1. trigonal Rh2Au3Zn4 (0001) (P-3m1, trigonal), 8.2 Å thick film: r2SCAN surface energy 1.1 J/m2
2. Zn3In (Cmcm), (010) surface, 12.6 Å film: r2SCAN surface energy 0.4 J/m2
3. tetragonal Ag2CuSbSe4 (I-42m, tetragonal): PBEsol formation energy -0.1 eV/atom
4. cubic Ca2Rh (111) (Fm-3m, cubic), 11.8 Å thick film: r2SCAN+D3(BJ)-ATM+SOC surface energy 0.7 J/m2
5. Pd2Zn3 (R-3m), In substituting for Zn (next to 6 Pd and 8 Zn), 1 in 21: PBEsol substitution energy 0.3 eV
6. tetragonal Sn3Pb5S2Se4Te2 (I4/mmm, tetragonal): PBEsol density of states within about 0.4 eV of the Fermi level 0.096 states/eV per atom, highest zone-centre vibration of the computed cell 206.9 cm⁻¹
7. tetragonal FePtCu2 (110) (P4mm, tetragonal), 3.8 Å thick film: PBEsol+DMFT calculated band gap 0.0 eV
8. tetragonal HfNbO4 (P-42_1m, tetragonal), N(O) (next to 2 Hf and 1 Nb), 1 out of 16: SevenNet-l3i5 (machine-learned potential) substitution energy 2.7 eV
9. trigonal Sn6SSeTe4 (P-3m1, trigonal), Li(Sn) (next to 6 Te), 1 out of 18: PBEsol (remark: doubtful) lattice constant c 21.10 Å
10. monoclinic WReS2Te2 (Cm, monoclinic): rVV10 density of states within about 0.4 eV of the Fermi level 0.240 states/eV per atom
11. tetragonal Al2CO (aluminum monoxycarbide) (I-42d, tetragonal), (110) facet, 6.2 Å thick film: LAK (remark: doubtful: it includes the strain energy of another functional's geometry) surface energy 1.8 J/m2
12. Sc5TiAs6 (C2/m), (010) surface, 11.4 Å film: HSE06 work function 3.7 eV
13. PbCd3S3Se (Cm), neutral Se vacancy (site 2 of 2), 32-atom cell, from the pure elements: MACE-MPA-0 (machine-learned potential) formation energy 1.9 eV
14. monoclinic AgZn2GaTe4 (Pm, monoclinic): PBEsol mean distance from Zn to its 4 nearest neighbours 2.645 Å
15. triclinic In6AlPSb6 (P1, triclinic), neutral V(Sb) (site 6 of 6), 28-atom cell, chemical potentials of the pure elements: optB88-vdW (remark: doubtful: it includes the strain energy of another functional's geometry) formation energy 1.7 eV
16. orthorhombic Hf2Zr4GaSb2 (Amm2, orthorhombic): PBEsol density of states within about 0.4 eV of the Fermi level 0.440 states/eV per atom, shear modulus (Hill average) 65.52 GPa, Young's modulus (Hill average) 167.4 GPa, highest zone-centre vibration of the computed cell 269.8 cm⁻¹, energy of mixing from Hf6GaSb2 and Zr6GaSb2 in the P-62m structure -27.43 meV/atom, Poisson's ratio (Hill average) 0.277
17. palmierite-type strontium orthovanadate: PBEsol formation energy -3.0 eV/atom
18. hexagonal Hf3B2Bi (P6_3/mmc, hexagonal), neutral Hf(i), 36 atoms/cell: v2-sregTM density of states within about 0.4 eV of the Fermi level 0.460 states/eV per atom
19. monoclinic MgAs4 (P2_1/c, monoclinic): PET-OMat-S (machine-learned potential) volume 24 Å³/atom; vs observed: MgAs4 (P41212): volume 22.91 Å³/atom (diffraction)
20. HfTi2Ge2 (P4/mbm): PBEsol density of states within about 0.4 eV of the Fermi level 0.725 states/eV per atom
21. monoclinic HfTi3P5 (Cm, monoclinic): PBEsol volume 17 Å³/atom
22. Ti4Co5Cu (P4/mmm), (110) surface, 8.4 Å film: r2SCAN+rVV10 work function 4.5 eV
23. tetragonal Sc3Zn2Ga (P4/mmm, tetragonal): SevenNet-l3i5 (machine-learned potential) formation energy -0.5 eV/atom
24. rhombohedral Sc3In2Ga2N7 (R3m, rhombohedral): r2SCAN lattice constant a 3.180 Å, lattice constant c 53.51 Å